Task: estimate the r2SCAN+rVV10 result for BiInS2 (P21/m).
Answer: ΔEf -0.56 eV per atom

Task: estimate the DFT (r2SCAN) result for Pd₃LiNa₂ (P6₃/mmc, No. 194).
Answer: ΔEf -0.25 eV per atom

Task: estimate the r2SCAN+U result for RbCr(CO₃)(OH)₂ (Cmcm, No. 63).
Answer: ΔEf -1.80 eV per atom

Q: What does DFT (r2SCAN) give for Be₇Os₃B₇ (Cm, No. 8)?
A: The ΔEf is -0.09 eV per atom.

Q: What does r2SCAN+rVV10 give for antiperovskite InLu₃N?
A: The ΔEf is -1.19 eV per atom.

Q: What does DFT (r2SCAN) give for CuRbS (P6₃/mmc, No. 194)?
A: The ΔEf is -0.80 eV per atom.

Q: What does DFT (r2SCAN) give for Al₂TiZr (P4/mmm, No. 123)?
A: The ΔEf is -0.46 eV per atom.

In experiments on Zn(OH)2 (β), the formation enthalpy is -641.9 kJ/mol, or -1.331 eV/atom (298 K).
Q: What does r2SCAN+rVV10 give for Zn(OH)2 (P21) (no spin)?
A: The ΔEf is -1.28 eV per atom.

Task: estimate the DFT (r2SCAN) result for half-Heusler TiIrAs (F-43m).
Answer: ΔEf -0.97 eV per atom

Q: What does DFT (r2SCAN) give for Li2GaBO4 (Pc)?
A: The ΔEf is -2.38 eV per atom.

Experiment gives ThS2 (Pnma) a formation enthalpy of -626 kJ/mol (298.15 K).
Q: What does HSEsol give for PbCl2-type ThS₂?
A: The ΔEf is -2.28 eV per atom.

Task: estimate the r2SCAN+rVV10 result for SnCaP₂Se₆ (P2₁, No. 4).
Answer: ΔEf -0.67 eV per atom

Task: estimate the r2SCAN+U result for FeAg₂Li₃Cl₈ (C2/m, No. 12).
Answer: ΔEf -1.32 eV per atom

Task: estimate the DFT (r2SCAN) result for KPd5As3 (Cmcm).
Answer: ΔEf -0.48 eV per atom

Task: estimate the DFT (r2SCAN) result for Gd5Ge3C (P63/mcm).
Answer: ΔEf -0.77 eV per atom

Q: What does r2SCANh give for CdLu₂O₄ (Fd3̄m, No. 227)?
A: The ΔEf is -3.08 eV per atom.

Q: What does DFT (r2SCAN) give for Pd₄La₃Si₄ (Immm, No. 71)?
A: The ΔEf is -0.98 eV per atom.

Task: estimate the r2SCAN+U result for NiNaK₂F₆ (I4/mmm, No. 139).
Answer: ΔEf -2.67 eV per atom

Task: estimate the DFT (r2SCAN) result for AlAu₄ (P4/m, No. 83).
Answer: ΔEf -0.16 eV per atom

Q: What does hybrid DFT (HSE06) give for SrLi₂GeS₄ (I4̄2m, No. 121)?
A: The ΔEf is -1.37 eV per atom.

Task: estimate the hybrid DFT (HSE06) result for BaPdO2 (Cmcm).
Answer: ΔEf -1.66 eV per atom

Task: estimate the DFT (r2SCAN) result for GaLa₂Ge₂ (Amm2, No. 38).
Answer: ΔEf -0.88 eV per atom

Q: What does DFT-PBE give for SrSi₆N₈ (Imm2, No. 44)?
A: The ΔEf is -1.08 eV per atom.

When YSb (Fm-3m) is measured, the formation enthalpy is -249.3 kJ/mol (powder, high-temperature direct synthesis calorimetry).
Task: estimate the DFT-PBE result for YSb (P6₃/mmc, No. 194) (spin polarisation off).
Answer: ΔEf -1.11 eV per atom

Task: estimate the DFT (r2SCAN) result for WZnSr₂O₆ (I4/m, No. 87).
Answer: ΔEf -2.71 eV per atom

Q: What does DFT (r2SCAN) give for Pt₃Ce (Pm3̄m, No. 221)?
A: The ΔEf is -1.01 eV per atom.

Q: What does r2SCAN+U give for VPdF₆ (P2/m, No. 10)?
A: The ΔEf is -2.34 eV per atom.

Q: What does DFT (r2SCAN) give for PtMnLu (P6̄2m, No. 189)?
A: The ΔEf is -0.93 eV per atom.

Task: estimate the DFT (r2SCAN) result for Y₂NaRbTe₄ (R3̄m, No. 166).
Answer: ΔEf -1.62 eV per atom

Q: What does DFT-PBE give for α-Zr?
A: The ΔEf is 0.00 eV per atom.

Q: What does DFT-PBE give for Hf3Ru3SiP2 (P-62m)?
A: The ΔEf is -1.06 eV per atom.

Q: What does DFT (r2SCAN) give for NaB₂F₇ (R3̄, No. 148)?
A: The ΔEf is -3.09 eV per atom.